At the CAM-B3LYP+SOC level, Al3 Bi2 Ga1 Sb2 (Fmm2) (remark: without LO-TO splitting) shows a highest phonon wavenumber at q = 0 (without LO–TO splitting) of 330 cm⁻¹.
At the rVV10 level, Bi3SbS3Te3 (Pm) (-0.8% uniaxial strain along [010]) (remark: without LO-TO splitting) shows a highest phonon wavenumber at q = 0 (without LO–TO splitting) of 218 cm⁻¹.
At the HSE06 level, Ba1 Cu1 Zn2 (R3m) (remark: without LO-TO splitting) shows a highest phonon wavenumber at q = 0 (without LO–TO splitting) of 184 cm⁻¹.
At the HSE06 level, Cd1 Ir2 Nb1 (P4/mmm) (remark: without LO-TO splitting) shows a highest phonon wavenumber at q = 0 (without LO–TO splitting) of 227 cm⁻¹.
At the rVV10 level, zinc metagermanate (Pmma) (remark: without LO-TO splitting) shows a highest phonon wavenumber at q = 0 (without LO–TO splitting) of 805 cm⁻¹.
According to r2SCAN, ZrV5O3 (P31m) (on the lattice of ZrAg5O3) (remark: without LO-TO splitting) has a highest phonon wavenumber at q = 0 (without LO–TO splitting) of 335 cm⁻¹.
According to PET-OMAD-S (machine-learned potential), Cu1 Zn2 Zr1 (F-43m) (remark: without LO-TO splitting) has a highest phonon wavenumber at q = 0 (without LO–TO splitting) of 224 cm⁻¹.
At the MACE-MPA-0 (machine-learned potential) level, Al5 As2 P2 Sb1 (R3m) (at 3 GPa) (remark: without LO-TO splitting) shows a highest phonon wavenumber at q = 0 (without LO–TO splitting) of 459 cm⁻¹.
At the r2SCAN level, IGZO (R3m) (at 2.5 GPa) (remark: without LO-TO splitting) shows a highest phonon wavenumber at q = 0 (without LO–TO splitting) of 661 cm⁻¹.
At the PET-OMAD-S (machine-learned potential) level, CdGeBi2 (I-42d) (on the lattice of CdPbBi2) (remark: without LO-TO splitting) shows a highest phonon wavenumber at q = 0 (without LO–TO splitting) of 153 cm⁻¹.
At the HSE06 level, Au1 Ba2 O3 (Immm) (remark: without LO-TO splitting) shows a highest phonon wavenumber at q = 0 (without LO–TO splitting) of 511 cm⁻¹.
At the r2SCAN level, Ga1 N1 Ti2 (R-3m) (+0.75% shear strain between [1-100] and [0001]) (remark: without LO-TO splitting) shows a highest phonon wavenumber at q = 0 (without LO–TO splitting) of 598 cm⁻¹.
According to PET-MAD-S 1.6 (machine-learned potential), As1 Ga1 In1 Sb1 (P3m1) (+1.5% biaxial strain in the (11-20) plane) (remark: without LO-TO splitting) has a highest phonon wavenumber at q = 0 (without LO–TO splitting) of 254 cm⁻¹.
According to r2SCAN, Cu3 In1 Sb2 (I4/mmm) (remark: without LO-TO splitting) has a highest phonon wavenumber at q = 0 (without LO–TO splitting) of 208 cm⁻¹.
At the HSE06 level, Al1 As4 Ga5 P2 (R3) (+3.6% uniaxial strain along [1-100]) (remark: without LO-TO splitting) shows a highest phonon wavenumber at q = 0 (without LO–TO splitting) of 407 cm⁻¹.
At the SevenNet-0 (machine-learned potential) level, Ag2 Ge1 S3 Te1 Zn1 (Cm) (remark: without LO-TO splitting) shows a highest phonon wavenumber at q = 0 (without LO–TO splitting) of 311 cm⁻¹.
At the r2SCAN level, Si2 Sn1 (I4<sub>1</sub>/amd) (remark: without LO-TO splitting) shows a highest phonon wavenumber at q = 0 (without LO–TO splitting) of 437 cm⁻¹.
According to MACE-MPA-0 (machine-learned potential), Ti3RuZn4 (P4/mmm) (remark: without LO-TO splitting) has a highest phonon wavenumber at q = 0 (without LO–TO splitting) of 224 cm⁻¹.
According to HSE06, Nb1 W4 (I4/m) (remark: without LO-TO splitting) has a highest phonon wavenumber at q = 0 (without LO–TO splitting) of 269 cm⁻¹.
At the rVV10 level, SBr (Aea2) (remark: doubtful: it relaxed to a cell whose proportions differ from the given one's by over 8%; without LO-TO splitting) shows a highest phonon wavenumber at q = 0 (without LO–TO splitting) of 538 cm⁻¹.
According to PBEsol, HfO2 (P42/nmc) (at 2.5 GPa) (remark: without LO-TO splitting) has a highest phonon wavenumber at q = 0 (without LO–TO splitting) of 680 cm⁻¹. Experiment gives HfO2 (P21/c) at ambient pressure a highest zone-centre phonon of 773 cm⁻¹ (Raman scattering).
According to LDA, PdAg2 (P-3m1) (on the lattice of PdZn2) (remark: without LO-TO splitting) has a highest phonon wavenumber at q = 0 (without LO–TO splitting) of 297 cm⁻¹.
According to PBEsol, Al1 In1 P1 Sb1 (R3m) (-3.6% biaxial strain in the (0001) plane) (remark: without LO-TO splitting) has a highest phonon wavenumber at q = 0 (without LO–TO splitting) of 381 cm⁻¹.
At the PBEsol level, Pd1 Pt5 (Cmmm) (+3% shear strain between [001] and [100]) (remark: without LO-TO splitting) shows a highest phonon wavenumber at q = 0 (without LO–TO splitting) of 210 cm⁻¹.